ordered Sr₀.₂₅Ca₀.₇₅Pb₃ in Im-3m / DFT (PBEsol) (remark: doubtful: it includes the strain energy of another functional's geometry) / mixing energy relative to SrPb₃ and CaPb₃ in the Pm-3m structure 0.122 meV per atom
PbSiGe₂ in R3m, substitutional Ga impurity at the Pb site, x_Ga = 25% / DFT (PBE) / lattice parameter a 4.147 Å / unit-cell edge length c 20.91 Å / average distance from the dopant site to its 4 nearest neighbors 2.498 Å / change in average atomic volume -4.691 %
ordered Cd₀.₅Hg₀.₅S in Cm, (10-10) biaxial strain, ε∥ = +0.8% / DFT (PBEsol) / lattice parameter a 7.126 Å / lattice parameter b 4.183 Å / unit-cell edge length c 6.805 Å
Zr₂HfN₃ in I4/mmm, substitutional C impurity at the N site (next to 4 Hf and 2 Zr), x_C = 16.7% / DFT (PBE) / DOS near EF (about ±0.4 eV) 0.296 states/eV per atom
epsilon-InSe in P-6m2, sheet, 2 layers / DFT (r2SCAN) / calculated E_gap 1.43 eV; vs measured: InSe (P-6m2): optical gap 1.9 eV (film, 2 layers, 300 K, photoluminescence)
Al₂Li₃ in R-3m, substitutional Si impurity at the Al site, 1 out of 14 / DFT (LDA) / DOS near EF (about ±0.4 eV) 0.178 states/eV per atom
skutterudite RhSb₃(110) surface, film thickness 9.8 Å / DFT (LDA) / surface energy per unit area 1.20 J/m2
MnCdCl₄ in C2/m, two-dimensional (2D) nanosheet, thickness 1 layer / rev-vdW-DF2 / cleavage energy 0.20 J/m2
Cu₃AgO₂(0001) surface in R-3m, film thickness 9.2 Å / DFT (PBE) / average nearest-neighbour interatomic distance 1.926 Å / slab thickness d between the centres of the outermost atoms 8.110 Å / shortest interatomic distance 1.826 Å
Nb2ZrTiO8 in I4/mmm / DFT (PBE) / calculated E_gap 0.00 eV
NaCl-type LaAs(001) surface, film thickness 15.3 Å / DFT (PBEsol) / DOS near EF (about ±0.2 eV) 0.072 states/eV per atom
A7 Sb, neutral Sb vacancy, cell size N_atoms = 32 / DFT (LDA) (remark: doubtful) / DOS near EF (about ±0.4 eV) 0.323 states/eV per atom
zinc-blende GeC in F-43m, B substituting for C, 1 in 16 / DFT (r2SCAN) (remark: doubtful) / total spin moment per cell 0.342 Bohr magnetons / maximum spin magnetic moment on a single atom 0.039 Bohr magnetons
FeMnV₂ in P4/mmm / DFT (LDA) (remark: doubtful: it includes the strain energy of another functional's geometry) / E_f -0.20 eV atom⁻¹
alpha-LaC₂(110) surface, film thickness 11.2 Å / DFT (LDA) / work function φ 2.75 eV
NiCoTiSi₂(100) surface in I-4m2, film thickness 5.4 Å / DFT (PBEsol) / surface energy per unit area 2.58 J/m2
Bi₂Se₃, neutral missing Bi atom in a sheet, cell size N_atoms = 35 / DFT (PBE) (remark: doubtful: the moment doesn't fit the electron count, so bands are partly filled on this k-mesh) / total spin moment per cell 2.39 Bohr magnetons / maximum spin magnetic moment on a single atom 0.102 Bohr magnetons
Cu₂BaO₂ in I4₁/amd / SevenNet-l3i5 (machine-learned potential) / atomic volume 17.0 Å³/atom; vs measured: volume 16.48 Å³/atom (diffraction)
NbTiGe₂Si₂(110) surface in F222, film thickness 4.2 Å / DFT (PBEsol) / average nearest-neighbour interatomic distance 2.550 Å / slab thickness d between the centres of the outermost atoms 2.993 Å / shortest interatomic distance 2.513 Å
Ga₂InScO₆ in R3 / SevenNet-0 (machine-learned potential) / Debye temperature from elastic wave velocities 488.1 K
low cristobalite (SiO₂), (001) facet, film thickness 5.3 Å / hybrid DFT (HSE06) / EA 4.17 eV; vs measured: SiO2 (phase not stated): electron affinity 0.9 eV
Ni₃TeO₆ in R3, substitutional Ta impurity at the Te site, 1 out of 4 / DFT (PBEsol) / lattice parameter a 5.040 Å / unit-cell edge length c 13.79 Å / average distance from the dopant site to its 6 nearest neighbors 2.006 Å / change in average atomic volume -0.803 %
B2 RuAl in Pm-3m, neutral Al-on-Ru antisite, 32-atom cell, Al-rich / DFT (PBE) (remark: doubtful: it includes the strain energy of another functional's geometry) / defect formation enthalpy ΔHf -1.02 eV
SnGeSeO₃, two-dimensional (2D) nanosheet / DFT (PBE) / EA 4.88 eV
Cu3Au-type LiAu₃ / DFT (PBEsol) / lattice parameter a 3.982 Å / ρ_calc 15.72 g cm⁻³ / average nearest-neighbour interatomic distance 2.816 Å / shortest interatomic distance 2.816 Å; vs measured: a = 3.973 Å (diffraction)
PdPtCo₂Si₄ in Pm, substitutional Zn impurity at the Co site (next to 2 Co, 2 Pt and 6 Si), 1 out of 8 / DFT (r2SCAN) / DOS near EF (about ±0.4 eV) 0.256 states/eV per atom
Al₁₂As₉SbP₂ in Pm / DFT (LDA) (remark: doubtful: it includes the strain energy of another functional's geometry) / mixing energy relative to Al₄As₃Sb and Al₄As₃P in the Pmm2 structure 3.778 meV per atom
In₂NP(11-20) surface in P3m1, film thickness 7.6 Å / DFT (LDA) / calculated direct gap Eg,dir 0.659 eV
SiH in P-3m1, sheet, 3 layers / r²SCAN+D3(BJ) / thickness t measured between outermost atomic centres 13.71 Å / average interlayer spacing 5.003 Å
ordered Na₀.₅Li₀.₅Ta₀.₅Nb₀.₅O₃ in R3 / DFT (PBEsol) / single-crystal elastic constant C33 228.2 GPa / single-crystal elastic constant C44 63.05 GPa / maximum phonon frequency at Γ (simulation cell) 908.4 cm⁻¹ / mixing energy relative to NaLiNb₂O₆ and NaLiTa₂O₆ in the R3 structure 1.700 meV per atom / Hill-averaged Poisson ratio 0.250 / speed of sound (longitudinal, polycrystalline) 5.993 km/s
NaHS in P2₁/m, neutral interstitial H, pure-element reservoirs, 36-atom supercell / DFT (r2SCAN) / defect formation enthalpy ΔHf 2.06 eV
PtMnSb(110) surface in F-43m, film thickness 6.6 Å / DFT (PBE) / magnetic moment per atom 1.35 μB/atom